Computed values

Q: What does GW (G0W0@HSE06) give for monoclinic ZrO2 (P21/c) (-1.2% uniaxial strain along [010])?
A: The computed band gap is 5.7 eV.
Experimentally, unstrained ZrO2 (P21/c) has a band gap of 5.5 eV.

Task: estimate the HSE12 result for YZrSb2 (C2/m).
Answer: computed band gap 0.0 eV

Q: What does HSE06 hybrid DFT give for MgZn2O3 (I4/mmm) (+0.8% biaxial strain in the (001) plane)?
A: The computed band gap is 3.3 eV.
Experiment gives MgZn2O3 (alloy, P63mc) a band gap of 3.99 eV (film, optical transmission).

Task: estimate the HSE12s result for scheelite-type HfSiO4 (I41/a).
Answer: computed band gap 7.0 eV
When HfSiO4 (amorphous) is measured, the band gap is 6.0 eV.

Q: What does HSE06 hybrid DFT give for PdMgF6 (R-3) (on the lattice of PdZnF6)?
A: The computed band gap is 4.1 eV.

Task: estimate the HSE06 hybrid DFT result for Ca2Pt2Cd (Immm).
Answer: computed band gap 0.0 eV

Q: What does r²SCANh give for ordered Hg0.5Mg0.5Se0.75Te0.25 (P-4m2) (+1.6% biaxial strain in the (100) plane, other dimensions held)?
A: The computed band gap is 1.0 eV.

Task: estimate the HSEsol result for CaNb2O6 (calcium metaniobate) (C2/m) (+1% biaxial strain in the (001) plane, other dimensions held).
Answer: computed band gap 5.3 eV

Task: estimate the evGW@r²SCAN result for Rb2PdC2 (P-3m1).
Answer: computed band gap 2.7 eV
As measured, Rb2PdC2 (P-3m1) has an optical gap of 2.77 eV (at the absorption edge's inflection point, at an unstated temperature, by diffuse reflectance, on a powder).

Task: estimate the DSH result for cubic mercury(II) fluoride.
Answer: computed band gap 4.7 eV

Task: estimate the HSE06 hybrid DFT result for MgHgZnSSe2 (Cc).
Answer: computed band gap 1.9 eV

Q: What does HSE06 hybrid DFT give for AgC2N3 (silver(I) dicyanamide) (Pnma) (+2% biaxial strain in the (001) plane)?
A: The computed band gap is 5.0 eV.

Q: What does DD-RSH-CAM give for KLaTe2 (R-3m)?
A: The computed band gap is 2.6 eV.

Task: estimate the r2SCAN meta-GGA result for LiLa2AuO2Se2 (P-4m2).
Answer: computed band gap 1.6 eV

Task: estimate the r2SCAN meta-GGA result for Mg5Zn (P-6m2).
Answer: computed band gap 0.0 eV

Task: estimate the DSH result for NaNO3 (nitrate of soda) (R32).
Answer: computed band gap 8.7 eV

Q: What does GW (G0W0@PBE) give for GaAl2P3 (C2221)?
A: The computed band gap is 2.1 eV.

Q: What does evGW@r²SCAN give for CsGeTlCl6 (P312)?
A: The computed band gap is 4.2 eV.

Task: estimate the DFT-LDA result for Ba2HgO2Cl2 (C2/m).
Answer: computed band gap 3.4 eV

Task: estimate the N12 result for Sb3GaN4 (P3m1).
Answer: computed band gap 0.0 eV

Q: What does DD-RSH-CAM give for LaY2F3At6 (Cm)?
A: The computed band gap is 3.6 eV.

Task: estimate the HSE06 hybrid DFT result for LiTaOsPb (F-43m).
Answer: computed band gap 1.3 eV

Q: What does r2SCAN meta-GGA give for Zr6Ag3AlIn2 (Cmmm)?
A: The computed band gap is 0.0 eV.

Task: estimate the DFT (PBEsol) result for KNaLiVTe4 (I-4).
Answer: computed band gap 0.3 eV